Task: estimate the DFT-HSE06 result for Pb2CO3F2 [Cm].
Answer: calculated least direct gap 4.14 eV

Q: What does DFT-r2SCAN give for ScCl3 [R-3]?
A: The calculated least direct gap is 4.34 eV.

Q: What does DFT-HSE06 give for CoRb2H5 [P4/mmm]?
A: The calculated least direct gap is 3.12 eV.

Task: estimate the DFT-r2SCAN result for eulytine (Bi4Si3O12).
Answer: calculated least direct gap 4.63 eV
As measured, it has an optical gap of 4.35 eV (single crystal, transmission cut-off wavelength).

Q: What does DFT-HSE06 give for β-TeO2?
A: The calculated least direct gap is 3.61 eV, the calculated band gap with spin-orbit coupling is 3.53 eV, the density is 5.32 g/cm³ and the energy above competing phases is -71 meV/atom.
Experimentally, TeO2 (Pbca) has an optical gap of 3.7 eV (optical absorption) and a density of 5.83 g/cm³ (tellurite, calculated from unit cell, X-ray).

Task: estimate the DFT-HSE06 result for rhombohedral In2ZnS4 [R3m].
Answer: calculated least direct gap 1.04 eV
In the lab, it shows a band gap of 2.86 eV (300 K, direct, allowed, optical).

Q: What does DFT-HSE06 give for NaRb2BN2 [I4/mmm]?
A: The calculated least direct gap is 1.50 eV.

Task: estimate the DFT-HSE06 result for CaB2C2 [I4/mcm].
Answer: calculated least direct gap 1.67 eV, density 2.70 g/cm³ and energy above competing phases -61 meV/atom

Task: estimate the DFT-HSE06 result for Bi2Te3 [P-3m1].
Answer: calculated least direct gap 1.03 eV
When Bi2Te3 (R-3m) is measured, the smallest direct gap is 0.18 eV.

Q: What does DFT-HSE06 give for Hg2BaI2 [P-3m1]?
A: The calculated least direct gap is 2.41 eV.

Q: What does DFT-HSE06 give for MgPt(BO3)2 [R-3]?
A: The calculated least direct gap is 4.24 eV.

Q: What does DFT-HSE06 give for Be2BO3F [R32]?
A: The calculated least direct gap is 8.29 eV.

Task: estimate the DFT-HSE06 result for GaInPdTe4 [I-4].
Answer: calculated least direct gap 1.57 eV

Q: What does DFT-HSE06 give for WO3 [R3c]?
A: The calculated least direct gap is 3.45 eV.
In experiments on WO3 (P21/c), the smallest direct gap is 3.5 eV (direct optical gap, photoelectrochemical).

Task: estimate the DFT-HSE06 result for ScICl4 [C2/c].
Answer: calculated least direct gap 2.88 eV and calculated band gap with spin-orbit coupling 2.70 eV

Task: estimate the DFT-HSE06 result for RhMgKF6 [Pna2_1].
Answer: calculated least direct gap 4.37 eV

Q: What does DFT-HSE06 give for SnTlCl3 [Cmc2_1]?
A: The calculated least direct gap is 3.20 eV and the calculated band gap with spin-orbit coupling is 2.85 eV.

Task: estimate the DFT-HSE06 result for Ca4AsCl5 [R-3m].
Answer: calculated least direct gap 3.12 eV

Task: estimate the DFT-HSE06 result for Ca2OF2 [P-3m1].
Answer: calculated least direct gap 6.70 eV

Task: estimate the DFT-HSE06 result for SrIBr [Pbcm].
Answer: calculated least direct gap 4.82 eV and calculated band gap with spin-orbit coupling 4.56 eV
Experimentally, SrIBr (Pnma) has an optical gap of 5.7 eV (78 K).

Q: What does HSE06+D3 give for K2O [P63/mmc]?
A: The calculated least direct gap is 4.30 eV and the density is 2.93 g/cm³.
Experimentally, K2O (CaF2 type, Fm-3m) has a density of 2.32 g/cm³.

Task: estimate the DFT-HSE06 result for zincblende ZnO.
Answer: calculated least direct gap 2.41 eV
When it is measured, the band gap is 3.27 eV (zinc blende).

Task: estimate the DFT-HSE06 result for IrNaCs2F6 [Fm-3m].
Answer: calculated least direct gap 4.51 eV

Q: What does DFT-HSE06 give for KOCN [R3m]?
A: The calculated least direct gap is 6.05 eV.

Task: estimate the r2SCAN+rVV10 result for HCl [P6_3/mcm].
Answer: calculated least direct gap 6.11 eV

Q: What does DFT-HSE06 give for CsYZnTe3 [Cmcm]?
A: The calculated least direct gap is 2.20 eV, the density is 4.99 g/cm³ and the energy above competing phases is -21 meV/atom.
When it is measured, the density is 5.229 g/cm³ (orthorhombic, 153 K, X-ray density).

Q: What does DFT-HSE06 give for Ba3H4I2 [P3m1]?
A: The calculated least direct gap is 3.18 eV.

Task: estimate the DFT-HSE06 result for AuRbS [Cmcm].
Answer: calculated least direct gap 3.10 eV, density 5.48 g/cm³ and energy above competing phases -24 meV/atom

Task: estimate the DFT-HSE06 result for MgLaNaH6 [P3m1].
Answer: calculated least direct gap 3.79 eV

Task: estimate the DFT-HSE06 result for NbOCl2 [Fddd].
Answer: calculated least direct gap 1.86 eV

Q: What does DFT-HSE06 give for Sc2CO3F4 [Amm2]?
A: The calculated least direct gap is 6.66 eV and the density is 2.67 g/cm³.

Task: estimate the PBE0 result for rock-salt AgCl [Fm-3m].
Answer: calculated least direct gap 5.14 eV and density 5.42 g/cm³
Experimentally, it has a smallest direct gap of 5.1 eV (roughly, at an unstated temperature, from the absorption edge) and a density of 5.56 g/cm³ (single crystal, 293 K).